r²SCAN predicts that diopside (MgCaSi2O6) [C2/c, No. 15] (-1% biaxial strain in the (001) plane) has a calculated smallest direct gap of 6.230 eV.
GGA-PBEsol gives Ga2NAs [P3m1] a bulk modulus of 97 GPa.
r²SCAN predicts that Zn2SnSeTe2 [Cm, No. 8] has a formation energy of -0.40 eV per atom.
r2SCAN+rVV10 predicts that FeVP2S6 [C2, No. 5] (-1% biaxial strain in the (001) plane) (remark: doubtful: it includes the strain energy of another functional's geometry) has an energy relative to the unstrained cell of -0.652 meV/atom.
MS2 predicts that Zr3Hf3SiC2N3 [Cm, No. 8] (-0.8% biaxial strain in the (001) plane) has a density of states within about 0.4 eV of the Fermi level of 0.266 states/eV per atom.
GGA-PBEsol predicts that WMo2N3 [C2/m] (-2.4% uniaxial strain along [001]) has a longest distance from W to its first shell of neighbours of 2.148 Å and a mean transverse strain of 0.718 %.
LDA predicts that Hf8CaBa7O24 [Pm-3m, No. 221] has an electron effective mass of 0.46 electron masses.
GGA-PBE predicts that GaAu2 [P63/mmc, No. 194] has a density of states within about 0.2 eV of the Fermi level of 0.311 states/eV per atom.
MACE-MPA-0 (machine-learned potential) predicts that L10 CoPt [P4/mmm] has a volume of 13.5 Å³ per atom. In the lab, it shows a volume of 13.34 Å³/atom (diffraction).
r²SCAN predicts that NbP [Fm-3m, No. 225] (remark: doubtful: it includes the strain energy of another functional's geometry) has an energy relative to the I41md structure of 411.1 meV/atom.
r2SCAN+D4 predicts that alpha-Sb2O3 (+0.5% biaxial strain in the (001) plane) has a calculated smallest direct gap of 3.657 eV. In experiments on Sb2O3 (Pccn), the optical gap is 3.32 eV (taking the transition as direct, at an unstated temperature, by diffuse reflectance, on a powder).
PW91 predicts that Pt5Ca [P6/mmm, No. 191] has a density of states within about 0.2 eV of the Fermi level of 0.572 states/eV per atom.
GGA-PBEsol gives Y2GaAlO6 [P-6m2] (remark: without LO-TO splitting) a highest zone-center phonon of 810 cm⁻¹.
GFN1-xTB (tight binding) predicts that CdPb5Te6 [C2/m, No. 12] (+4.5% uniaxial strain along [010]) has an energy relative to the unstrained cell of 8.987 meV/atom and a uniaxial stress, positive in tension of 2.247 GPa.
AM05 gives CaB6 [Pm-3m, No. 221] (on the lattice of LaB6) a bulk modulus of 153 GPa. In the lab, unstrained CaB6 (Pm-3m) shows a bulk modulus of 170 GPa (powder, synchrotron XRD in a diamond anvil cell at room temperature).
GGA-PBE predicts that rock-salt SnS [Fm-3m, No. 225] has a shear modulus (Hill average) of 32.19 GPa, a Young's modulus (Hill average) of 80.51 GPa, an elastic constant C11 of 130.8 GPa, an elastic constant C12 of 15.30 GPa, an elastic constant C44 of 21.30 GPa and a Poisson's ratio (Hill average) of 0.251. Measurements on SnS (Pnma) find a shear modulus of 23.11 GPa (polycrystal, 97% dense, ultrasonic speeds), a Young's modulus of 39.6 GPa (ultrasonic pulse echo) and a Poisson's ratio of 0.37 (ultrasonic pulse echo).